{"formula": "B4 ZnO", "case": "+1% axial strain in the [11-20] direction", "xc": "WC", "calculated lowest direct band-gap energy E_dir [eV]": 0.652, "experiment": "unstrained ZnO (P63mc): band gap = 3.2 eV (bulk)"}
{"formula": "baddeleyite-type HfO2", "case": "-1.2% axial strain in the [100] direction", "xc": "HSE06", "calculated lowest direct band-gap energy E_dir [eV]": 5.785, "experiment": "unstrained HfO2 (monoclinic, P21/c): smallest direct gap = 5.61 eV (powder, 300 K, diffuse reflectance)"}
{"formula": "Li2TaBiO6", "sg": "R3", "xc": "HSE06", "calculated lowest direct band-gap energy E_dir [eV]": 3.473}
{"formula": "HgHfCl6", "sg": "R-3", "case": "+4.5% uniaxial strain along [0001]", "xc": "r2SCAN+D3(BJ)-ATM", "calculated lowest direct band-gap energy E_dir [eV]": 2.515}
{"formula": "monoclinic Ba2CN2Cl2", "sg": "C2/m, No. 12", "xc": "HSE06", "calculated lowest direct band-gap energy E_dir [eV]": 5.398}
{"formula": "Ga2AsSb", "sg": "P3m1", "case": "at 8 GPa", "xc": "r2SCAN0", "calculated lowest direct band-gap energy E_dir [eV]": 1.188, "experiment": "GaAs0.5Sb0.5 (alloy, F-43m) at ambient pressure: band gap = 0.81 eV"}
{"formula": "orthorhombic C2N2", "sg": "Pbca, No. 61", "xc": "LDA", "calculated lowest direct band-gap energy E_dir [eV]": 4.755}
{"formula": "tetragonal ordered Mg0.5Hg0.5Te", "sg": "P-4m2, No. 115", "case": "+1% (001) biaxial strain", "xc": "GGA-PBEsol", "calculated lowest direct band-gap energy E_dir [eV]": 0.587}
{"formula": "tetragonal ZrNBr", "sg": "P4/nmm, No. 129", "case": "at the lattice parameters of ThNBr", "xc": "HSE06", "calculated lowest direct band-gap energy E_dir [eV]": 2.001}
{"formula": "rhombohedral ZnMg5O6", "sg": "R32, No. 155", "case": "+1% (0001) biaxial strain", "xc": "GGA-PBEsol", "calculated lowest direct band-gap energy E_dir [eV]": 2.624}
{"formula": "tetragonal Sc2Rb2F4Br3Cl", "sg": "I4mm, No. 107", "case": "-1.5% (001) biaxial strain", "xc": "TASK", "calculated lowest direct band-gap energy E_dir [eV]": 4.815}
{"formula": "Rb2TiBr6", "sg": "I4/m", "case": "on the lattice of Rb2ZrBr6", "xc": "HSE06", "calculated lowest direct band-gap energy E_dir [eV]": 2.698}
{"formula": "emplectite BiCuS2", "case": "under uniaxial strain of -2.4% in the [001] direction, other dimensions fixed", "xc": "HSE06", "calculated lowest direct band-gap energy E_dir [eV]": 1.446, "experiment": "unstrained BiCuS2 (Pnma): band gap = 1.65 eV"}
{"formula": "orthorhombic CaGeF4", "sg": "Amm2, No. 38", "xc": "LDA+SOC", "calculated lowest direct band-gap energy E_dir [eV]": 4.568}
{"formula": "Mg6SeSTe4", "sg": "C2/m", "xc": "rVV10", "calculated lowest direct band-gap energy E_dir [eV]": 0.431}
{"formula": "rhombohedral MgPbS2", "sg": "R-3m, No. 166", "xc": "PBEsol0", "calculated lowest direct band-gap energy E_dir [eV]": 2.564}
{"formula": "rhombohedral ZnCs4Sb2", "sg": "R-3m, No. 166", "case": "at the lattice parameters of Fr4ZnSb2", "xc": "r2SCAN+SOC", "calculated lowest direct band-gap energy E_dir [eV]": 1.182}
{"formula": "Cd2HgSSe2", "sg": "P3m1", "xc": "HSE06", "calculated lowest direct band-gap energy E_dir [eV]": 0.882, "hole conductivity effective mass (directional harmonic mean) [mₑ]": 0.208}
{"formula": "ramsdellite-type TiO2", "xc": "HSE06", "calculated lowest direct band-gap energy E_dir [eV]": 4.270, "experiment": "TiO2 (anatase, I41/amd): smallest direct gap = 3.5 eV"}
{"formula": "monoclinic MgGeN2", "sg": "Cm, No. 8", "xc": "GGA-PBEsol", "calculated lowest direct band-gap energy E_dir [eV]": 1.405, "experiment": "MgGeN2 (Pna21): band gap = 4.28 eV (film, optical transmittance)"}
{"formula": "orthorhombic Sn3CdO4", "sg": "Amm2, No. 38", "case": "+2% (001) biaxial strain", "xc": "rVV10", "remark": "doubtful: the gap is so narrow that the bands may be crossed or inverted", "calculated lowest direct band-gap energy E_dir [eV]": 1.010}
{"formula": "tetragonal AlAgCa2Te4", "sg": "I-42m, No. 121", "xc": "PBEsol+D3(BJ)", "calculated lowest direct band-gap energy E_dir [eV]": 1.711}
{"formula": "monoclinic TeS2", "sg": "C2, No. 5", "case": "at 2 gigapascals", "xc": "HSE06", "calculated lowest direct band-gap energy E_dir [eV]": 1.870}
{"formula": "2H-WS2", "sg": "P63/mmc, No. 194", "case": "at 1.5 gigapascals", "xc": "LDA", "calculated lowest direct band-gap energy E_dir [eV]": 1.919, "experiment": "WS2 (P63/mmc) at ambient pressure: smallest direct gap = 1.97 eV (spectroscopic ellipsometry)"}
{"formula": "cubic ZnLiN", "sg": "F-43m, No. 216", "case": "-0.5% axial strain in the [111] direction", "xc": "GGA-PBEsol", "calculated lowest direct band-gap energy E_dir [eV]": 0.682, "experiment": "unstrained ZnLiN (F-43m): band gap = 1.98 eV (photoacoustic spectroscopy)"}
{"formula": "orthorhombic ordered Ba0.25Sr0.75HN", "sg": "Imm2, No. 44", "xc": "DD-r2SCANH+SOC", "calculated lowest direct band-gap energy E_dir [eV]": 3.300}
{"formula": "orthorhombic SnMgO3", "sg": "Cmcm, No. 63", "xc": "HSE06", "calculated lowest direct band-gap energy E_dir [eV]": 3.913}
{"formula": "BeCd2Zn2Te5", "sg": "Imm2", "xc": "MVS", "calculated lowest direct band-gap energy E_dir [eV]": 2.757}
{"formula": "MgZrN2", "sg": "R-3m", "case": "at 10 GPa", "xc": "sX-LDA", "calculated lowest direct band-gap energy E_dir [eV]": 2.824}
{"formula": "Cd3Hg2SeTe4", "sg": "R3m", "case": "-0.8% biaxial strain in the (10-10) plane", "xc": "HISS", "calculated lowest direct band-gap energy E_dir [eV]": 0.957, "E(ε) − E(0) [meV atom⁻¹]": 0.969, "average in-plane stress (σxx + σyy)/2 (tensile > 0) [GPa]": -0.578}
{"formula": "LiAuMoSe4", "sg": "I-4", "xc": "PBEsol0", "calculated lowest direct band-gap energy E_dir [eV]": 1.096}
{"formula": "orthorhombic B2NP", "sg": "Pmc21, No. 26", "case": "-2.4% (100) biaxial strain", "xc": "DD-r2SCANH", "calculated lowest direct band-gap energy E_dir [eV]": 1.533}